- ordered SnSe$_{0.5}$Te$_{0.5}$, two-dimensional structure, +2% in-plane biaxial strain: DFT-PBEsol (remark: doubtful: the k-points may have missed a band edge, or a crossing of bands) theoretical E$_g$^dir 0.712 eV
- sodium hydrogen difluoride (space group R-3m), -2.4% strain applied along the [0001] axis: DFT-r2SCAN theoretical E$_g$^dir 7.905 eV
- barium monoferrite (BaFe2S4) (space group I4/m): r2SCAN+rVV10 theoretical E$_g$^dir 1.490 eV
- BN (space group P-6m2), -2.4% biaxial strain in the (0001) plane: rev-vdW-DF2 theoretical E$_g$^dir 4.604 eV; vs expt.: BN (hexagonal (layered), P63/mmc): smallest direct gap 6.42 eV (film, 300 K, photocurrent excitation spectroscopy)
- GeYSb$_3$Te$_7$ (space group P3m1): DFT-PBEsol theoretical E$_g$^dir 0.451 eV
- CaFCl (space group P4/nmm), +1.5% biaxial strain parallel to (001): PBEsol0 theoretical E$_g$^dir 7.830 eV
- lead hafnate (space group P4mm), -0.8% strain applied along the [001] axis: rSCAN theoretical E$_g$^dir 3.024 eV; vs expt.: unstrained PbHfO3 (perovskite, Pbam): band gap 3.4 eV (optical measurement)
- Ga2AsBr (space group R3m), -0.5% biaxial strain in the (0001) plane: rev-vdW-DF2 theoretical E$_g$^dir 1.160 eV
- ordered ZrS$_{0.5}$Se$_{0.75}$Te$_{0.75}$ (space group P3m1): optB88-vdW (remark: doubtful: the gap is so narrow that the bands may be crossed or inverted) theoretical E$_g$^dir 0.419 eV
- aluminum niobate (space group P-4m2): r2SCAN0 theoretical E$_g$^dir 4.758 eV
- Cd4ZnS2Te3 (space group R3m): DFT-PBE (remark: doubtful: the gap is so narrow that the bands may be crossed or inverted) theoretical E$_g$^dir 0.125 eV
- wurtzite boron phosphide, external pressure of 7.5 GPa: DFT (LDA) theoretical E$_g$^dir 2.741 eV; vs expt.: BP (F-43m): smallest direct gap 4.25 eV (film, photo- and electroreflectance)
- ilmenite-type zinc metastannate: DFT (LDA) theoretical E$_g$^dir 1.387 eV; vs expt.: band gap 3.7 eV (powder, optical absorption)
- ordered InAl$_{0.5}$Ga$_{0.5}$O$_3$ (space group Cm): HSE06@PBE theoretical E$_g$^dir 3.467 eV
- gallium(III) sulfide (space group Imm2), external pressure of 6 GPa: SCAN theoretical E$_g$^dir 2.226 eV; vs expt.: Ga2S3 (α, monoclinic, Cc) at ambient pressure: optical gap 3.44 eV
- GaAl$_2$Sb$_3$ (space group Imm2), +0.75% strain applied along the [010] axis: HSE06@PBE theoretical E$_g$^dir 1.550 eV
- ZnTe (space group F-43m): PBE0@PBE theoretical E$_g$^dir 2.902 eV; vs expt.: band gap 2.3 eV (zincblende)
- InGaAlP3 (space group P3m1), +0.75% biaxial strain in the (11-20) plane: PBE+D3(BJ) theoretical E$_g$^dir 1.176 eV
- lithium scandium tetrafluoride (space group R-3m): AM05 theoretical E$_g$^dir 5.932 eV
- YIn$_2$N$_3$ (space group Immm), constrained to the YSc$_2$N$_3$ lattice: DFT-PBE theoretical E$_g$^dir 0.839 eV
- Li$_{16}$Sb$_2$N$_8$O (space group R-3): GLLB-SC theoretical E$_g$^dir 4.339 eV
- Ag2GeTe3 (space group Cc): DFT-PBE (remark: doubtful: the gap is so narrow that the bands may be crossed or inverted) theoretical E$_g$^dir 0.129 eV
- PTeAsSe$_2$, two-dimensional structure: DFT-PBE (remark: doubtful: the gap is so narrow that the bands may be crossed or inverted) theoretical E$_g$^dir 0.262 eV
- γ-triphosphorus pentanitride, external pressure of 2 GPa: DFT-PBEsol theoretical E$_g$^dir 3.142 eV
- TiPtSi (space group F-43m), +1% strain applied along the [001] axis: B3LYP theoretical E$_g$^dir 2.943 eV
- Ag3ScF2Cl4 (space group I4/mmm), on the lattice of Na3ScF2Cl4: PBE0 theoretical E$_g$^dir 5.077 eV
- tungsten hexachloride (space group Im-3m), -0.5% biaxial strain parallel to (001): GLLB-SC theoretical E$_g$^dir 3.387 eV
- ordered Mg$_{0.5}$Zn$_{0.5}$In$_2$O$_4$ (space group F-43m): HSE06@PBE theoretical E$_g$^dir 3.146 eV
- Al2Se3 (space group R3): PBE0@PBE theoretical E$_g$^dir 2.745 eV; vs expt.: Al2Se3 (wurtzite, P63mc): band gap 3.1 eV (298 K)
- Ag$_3$AuI$_4$ (space group P3m1), -1% biaxial strain parallel to (0001): PBE0@PBE theoretical E$_g$^dir 2.537 eV
- GeTiO$_4$ (space group Cmmm): DFT-PBEsol theoretical E$_g$^dir 1.214 eV
- ordered In$_{0.75}$Ga$_{0.25}$Se$_{0.75}$S$_{0.25}$ (space group P3m1), -0.75% biaxial strain parallel to (0001): HSE06@PBE theoretical E$_g$^dir 1.269 eV